First-principles data

Formula  Space group  Case  experiment  Theory  Result
orthorhombic BaAgO2Br  Cmcm  -  -  r2SCANh  magnetic moment per atom 0.0 μ_B/atom
monoclinic ordered Rb0.2K0.8Cl  C2/m  -  -  r2SCAN+rVV10  E_form -2.3 eV per atom
Np2Rh2Sn  P4/mbm  -  -  DFT-PBE  magnetic moment per atom 0.0 μ_B/atom
triclinic CuMnO3  P-1  -  -  DFT-PBE  site magnetic moment (max.) 2.24 μB; magnetic polarization J 0.47 T; Fermi-level spin polarization magnitude 100 %; min(E_non-FM) − EFM 66 meV per magnetic atom
Ca3NiMnO6  R-3c  ion: O, by: vacancy  -  the learned potential PET-OMat (on structures that it relaxed and DFT didn't)  O vacancy migration barrier from a machine-learned potential 1.17 eV; O vacancy migration barrier for 3D diffusion (machine-learning potential) 1.25 eV
trigonal LuCdAl  P-3m1  -  -  DFT-r2SCAN  E_form -0.3 eV per atom
CaMgAsH  P4/nmm  -  -  r2SCAN+rVV10  density 3.21 g/cm3; energy relative to the most stable decomposition products 61 meV per atom; E_coh 3.27 eV per atom
orthorhombic TlInTeSe  Ima2  -  -  DFT-HSE06  calculated Eg (direct) 1.01 eV
trigonal Mn2FeCo2Ge  P-3m1  -  -  DFT-r2SCAN  density 8.49 g/cm3; E_coh 4.18 eV per atom; DOS at the Fermi level 0.316 per eV per atom
PbThF6  C2  -  -  r2SCAN+rVV10  magnetic moment per atom 0.0 μ_B/atom
orthorhombic Na3ICl2  Cmcm  -  -  DFT-PBE  modulus of rigidity (G) 4.3 GPa; Young's modulus 12 GPa
BaEuSi2O6  P21  -  -  DFT-HSE06  calculated Eg (direct) 2.60 eV
tetragonal GeS2  P4_2/nmc  -  GeS2 (I-42d): volume = 22.88 Å³/atom (diffraction)  r2SCAN+rVV10  average volume per atom 22 Å³/atom
rhombohedral BaHgO2  R-3m  -  -  r2SCANh  calculated Eg (direct) 3.82 eV; density 6.47 g/cm3; energy relative to the most stable decomposition products -178 meV per atom
tetragonal Fe5Al4  I4/mmm  -  -  DFT-r2SCAN  average volume per atom 13 Å³/atom
Mg2AlSbSe5  P3m1  -  -  DFT-r2SCAN  ε_elec from r2SCAN 7.88